First-principles data

* wurtzite cadmium selenide, temperature: 300, grain: 50: Boltzmann equation in r²SCAN+rVV10 mean lattice thermal conductivity at 300 K by the Boltzmann equation in r2SCAN 5.17 W/(m K), lattice thermal conductivity in its worst direction at 300 K by the Boltzmann equation in r2SCAN 5.02 W/(m K), ratio of the best direction's lattice thermal conductivity to the worst's at 300 K by the Boltzmann equation in r2SCAN 1.09, mean width of the phonons, as a share of their frequency, at 300 K by the Boltzmann equation in r2SCAN 2.7 %, share of the lattice thermal conductivity that is tunnelling between modes at 300 K by the Boltzmann equation in r2SCAN 1 %, lattice thermal conductivity in r2SCAN with dispersion forces at 300 K in grains of 50 nm 2.4 W/(m K) [measured: thermal conductivity 9 W/(m K) (295 K)]
* Pb3SnSiS7 (#173), temperature: 300: Boltzmann equation in r²SCAN+rVV10 mean lattice thermal conductivity at 300 K by the Boltzmann equation in r2SCAN 0.63 W/(m K), lattice thermal conductivity in its worst direction at 300 K by the Boltzmann equation in r2SCAN 0.46 W/(m K), ratio of the best direction's lattice thermal conductivity to the worst's at 300 K by the Boltzmann equation in r2SCAN 2.12, mean width of the phonons, as a share of their frequency, in r2SCAN with dispersion forces at 300 K 5.0 %, share of the lattice thermal conductivity that is tunnelling between modes in r2SCAN with dispersion forces at 300 K 37 %
* La2ThO4Te (P4/mmm), temperature: 300: Boltzmann equation in r²SCAN mean lattice thermal conductivity at 300 K by the Boltzmann equation in r2SCAN 6.69 W/(m K), share of the lattice thermal conductivity that is tunnelling between modes at 300 K by the Boltzmann equation in r2SCAN 2 %
* Pb2MgWO6 (Pmn21), temperature: 300: Boltzmann equation in r²SCAN mean lattice thermal conductivity at 300 K by the Boltzmann equation in r2SCAN 1.31 W/(m K)
* BeAs (P21/m), temperature: 300: Boltzmann equation in r²SCAN mean lattice thermal conductivity at 300 K by the Boltzmann equation in r2SCAN 21.67 W/(m K)
* La2GeCl2 (#166), temperature: 300: Boltzmann equation in r²SCAN+D4 mean lattice thermal conductivity at 300 K by the Boltzmann equation in r2SCAN 5.07 W/(m K)
* palladium sulfite (PdSO3) (#11): Boltzmann equation in r²SCAN+rVV10 mean lattice thermal conductivity at 300 K by the Boltzmann equation in r2SCAN 5.57 W/(m K), lattice thermal conductivity in its worst direction at 300 K by the Boltzmann equation in r2SCAN 1.22 W/(m K), share of the lattice thermal conductivity that is tunnelling between modes at 300 K by the Boltzmann equation in r2SCAN 5 %, mean width of the phonons, as a share of their frequency, in r2SCAN with dispersion forces at 300 K 2.7 %, ratio of the lattice thermal conductivity in r2SCAN with dispersion forces at 300 K in the best direction to that in the worst 7.7
* neodymium oxybromide (NdOBr) (#129), temperature: 300: Boltzmann equation in r²SCAN+rVV10 mean lattice thermal conductivity at 300 K by the Boltzmann equation in r2SCAN 5.86 W/(m K), lattice thermal conductivity in its worst direction at 300 K by the Boltzmann equation in r2SCAN 2.00 W/(m K), ratio of the lattice thermal conductivity in r2SCAN with dispersion forces at 300 K in the best direction to that in the worst 3.9, mean width of the phonons, as a share of their frequency, in r2SCAN with dispersion forces at 300 K 1.3 %, share of the lattice thermal conductivity that is tunnelling between modes at 300 K by the Boltzmann equation in r2SCAN 2 %
* potassium bismuthate (KBiO3) (#63), temperature: 300: Boltzmann equation in r²SCAN mean lattice thermal conductivity at 300 K by the Boltzmann equation in r2SCAN 10.97 W/(m K), share of the lattice thermal conductivity that is tunnelling between modes at 300 K by the Boltzmann equation in r2SCAN 2 %
* La2YbS4 (#122), temperature: 300: Boltzmann equation in r²SCAN mean lattice thermal conductivity at 300 K by the Boltzmann equation in r2SCAN 1.30 W/(m K)
* BaB8O6 (C2/m), temperature: 300: Boltzmann equation in r²SCAN mean lattice thermal conductivity at 300 K by the Boltzmann equation in r2SCAN 4.08 W/(m K)
* MgPt(BO3)2 (R-3), temperature: 300, grain: 20: Boltzmann equation in r²SCAN mean lattice thermal conductivity at 300 K by the Boltzmann equation in r2SCAN 26.91 W/(m K), lattice thermal conductivity in r2SCAN at 300 K in grains of 20 nm 6.6 W/(m K)
* GeTaN3 (#9), temperature: 300, grain: 50: Boltzmann equation in r²SCAN mean lattice thermal conductivity at 300 K by the Boltzmann equation in r2SCAN 5.19 W/(m K), lattice thermal conductivity in r2SCAN at 300 K in grains of 50 nm 3.4 W/(m K)
* α-cristobalite germanium dioxide (#92), temperature: 300: Boltzmann equation in r²SCAN mean lattice thermal conductivity at 300 K by the Boltzmann equation in r2SCAN 6.76 W/(m K) [measured: GeO2 (P42/mnm): thermal conductivity 52.9 W/(m K) (film, 1100 nm, along c, 300 K, time-domain thermoreflectance)]
* Ca2Yb2Sb2Te (#19), temperature: 300: Boltzmann equation in r²SCAN+rVV10 mean lattice thermal conductivity at 300 K by the Boltzmann equation in r2SCAN 1.30 W/(m K), lattice thermal conductivity in its worst direction at 300 K by the Boltzmann equation in r2SCAN 1.30 W/(m K), ratio of the best direction's lattice thermal conductivity to the worst's at 300 K by the Boltzmann equation in r2SCAN 1.01, mean width of the phonons, as a share of their frequency, in r2SCAN with dispersion forces at 300 K 1.7 %
* CsZnSb2 (#14): Boltzmann equation in r²SCAN mean lattice thermal conductivity at 300 K by the Boltzmann equation in r2SCAN 0.39 W/(m K), ratio of the best direction's lattice thermal conductivity to the worst's at 300 K by the Boltzmann equation in r2SCAN 2.18, lattice thermal conductivity in its worst direction at 300 K by the Boltzmann equation in r2SCAN 0.22 W/(m K)
* CsPdTlAs2 (#63), temperature: 300: Boltzmann equation in r²SCAN+rVV10 mean lattice thermal conductivity at 300 K by the Boltzmann equation in r2SCAN 0.50 W/(m K), lattice thermal conductivity in its worst direction at 300 K by the Boltzmann equation in r2SCAN 0.45 W/(m K), ratio of the best direction's lattice thermal conductivity to the worst's at 300 K by the Boltzmann equation in r2SCAN 1.36
* lithium beryllium silicate (Li2BeSiO4) (#121), temperature: 300: Boltzmann equation in r²SCAN mean lattice thermal conductivity at 300 K by the Boltzmann equation in r2SCAN 54.94 W/(m K), lattice thermal conductivity in r2SCAN at 300 K in the worst direction 29.06 W/(m K), ratio of the lattice thermal conductivity in r2SCAN at 300 K in the best direction to that in the worst 2.3, mean width of the phonons, as a share of their frequency, in r2SCAN at 300 K 0.5 %, share of the lattice thermal conductivity that is tunnelling between modes at 300 K by the Boltzmann equation in r2SCAN 1 %
* YAP (yttrium orthoaluminate), temperature: 300, grain: 20: Boltzmann equation in r²SCAN mean lattice thermal conductivity at 300 K by the Boltzmann equation in r2SCAN 11.37 W/(m K), lattice thermal conductivity in its worst direction at 300 K by the Boltzmann equation in r2SCAN 9.97 W/(m K), ratio of the best direction's lattice thermal conductivity to the worst's at 300 K by the Boltzmann equation in r2SCAN 1.24, mean width of the phonons, as a share of their frequency, at 300 K by the Boltzmann equation in r2SCAN 1.5 %, share of the lattice thermal conductivity that is tunnelling between modes at 300 K by the Boltzmann equation in r2SCAN 5 %, lattice thermal conductivity in r2SCAN at 300 K in grains of 20 nm 4.1 W/(m K) [measured: thermal conductivity 11 W/(m K) (orthorhombic, single crystal, 300 K, undoped)]
* hexacelsian (barium aluminosilicate) (#165), temperature: 300: Boltzmann equation in r²SCAN mean lattice thermal conductivity at 300 K by the Boltzmann equation in r2SCAN 4.00 W/(m K), lattice thermal conductivity in its worst direction at 300 K by the Boltzmann equation in r2SCAN 1.86 W/(m K), ratio of the best direction's lattice thermal conductivity to the worst's at 300 K by the Boltzmann equation in r2SCAN 2.72, mean width of the phonons, as a share of their frequency, at 300 K by the Boltzmann equation in r2SCAN 2.0 %, share of the lattice thermal conductivity that is tunnelling between modes at 300 K by the Boltzmann equation in r2SCAN 9 % [measured: BaAl2Si2O8 (celsian, C2/c): thermal conductivity 3.25 W/(m K) (298 K)]
* La2ReO5 (#87): Boltzmann equation in r²SCAN mean lattice thermal conductivity at 300 K by the Boltzmann equation in r2SCAN 6.11 W/(m K)
* Hg3Cd3Sb2Br6 (#164): Boltzmann equation in r²SCAN+rVV10 mean lattice thermal conductivity at 300 K by the Boltzmann equation in r2SCAN 0.81 W/(m K)
* PdO2 (Pnnm), temperature: 300: Boltzmann equation in r²SCAN mean lattice thermal conductivity at 300 K by the Boltzmann equation in r2SCAN 98.12 W/(m K)
* arsenopyrite-type RuSbTe, temperature: 300: Boltzmann equation in r²SCAN mean lattice thermal conductivity at 300 K by the Boltzmann equation in r2SCAN 17.73 W/(m K), share of the lattice thermal conductivity that is tunnelling between modes at 300 K by the Boltzmann equation in r2SCAN 1 %
* sodium selenate (Na2SeO4) (#70), temperature: 300: Boltzmann equation in r²SCAN mean lattice thermal conductivity at 300 K by the Boltzmann equation in r2SCAN 1.74 W/(m K)
* SrBi2S4 (#62), temperature: 300: Boltzmann equation in r²SCAN+rVV10 mean lattice thermal conductivity at 300 K by the Boltzmann equation in r2SCAN 0.91 W/(m K), lattice thermal conductivity in its worst direction at 300 K by the Boltzmann equation in r2SCAN 0.63 W/(m K), ratio of the best direction's lattice thermal conductivity to the worst's at 300 K by the Boltzmann equation in r2SCAN 2.23, mean width of the phonons, as a share of their frequency, in r2SCAN with dispersion forces at 300 K 6.3 %, share of the lattice thermal conductivity that is tunnelling between modes in r2SCAN with dispersion forces at 300 K 35 %
* KZnP (#187), temperature: 300: Boltzmann equation in r²SCAN mean lattice thermal conductivity at 300 K by the Boltzmann equation in r2SCAN 6.50 W/(m K)
* SnSeS (#164), temperature: 300: Boltzmann equation in r²SCAN+rVV10 mean lattice thermal conductivity at 300 K by the Boltzmann equation in r2SCAN 7.94 W/(m K), lattice thermal conductivity in its worst direction at 300 K by the Boltzmann equation in r2SCAN 0.80 W/(m K), ratio of the lattice thermal conductivity in r2SCAN with dispersion forces at 300 K in the best direction to that in the worst 14.3, mean width of the phonons, as a share of their frequency, in r2SCAN with dispersion forces at 300 K 1.9 %, share of the lattice thermal conductivity that is tunnelling between modes at 300 K by the Boltzmann equation in r2SCAN 1 %
* ecandrewsite (zinc metatitanate), temperature: 300: Boltzmann equation in r²SCAN mean lattice thermal conductivity at 300 K by the Boltzmann equation in r2SCAN 6.44 W/(m K), lattice thermal conductivity in r2SCAN at 300 K in the worst direction 5.70 W/(m K), ratio of the best direction's lattice thermal conductivity to the worst's at 300 K by the Boltzmann equation in r2SCAN 1.20, mean width of the phonons, as a share of their frequency, at 300 K by the Boltzmann equation in r2SCAN 3.2 %, share of the lattice thermal conductivity that is tunnelling between modes at 300 K by the Boltzmann equation in r2SCAN 9 %
* sodium zinc orthosilicate (Na2ZnSiO4) (#7), temperature: 300: Boltzmann equation in r²SCAN mean lattice thermal conductivity at 300 K by the Boltzmann equation in r2SCAN 5.30 W/(m K), lattice thermal conductivity in r2SCAN at 300 K in the worst direction 4.15 W/(m K), ratio of the lattice thermal conductivity in r2SCAN at 300 K in the best direction to that in the worst 1.6, mean width of the phonons, as a share of their frequency, in r2SCAN at 300 K 2.5 %, share of the lattice thermal conductivity that is tunnelling between modes at 300 K by the Boltzmann equation in r2SCAN 7 %
* Na2Zn2O3 (C2/m), temperature: 300: Boltzmann equation in r²SCAN mean lattice thermal conductivity at 300 K by the Boltzmann equation in r2SCAN 4.93 W/(m K), share of the lattice thermal conductivity that is tunnelling between modes at 300 K by the Boltzmann equation in r2SCAN 6 %
* PdP2O6 (#53): Boltzmann equation in r²SCAN mean lattice thermal conductivity at 300 K by the Boltzmann equation in r2SCAN 14.94 W/(m K)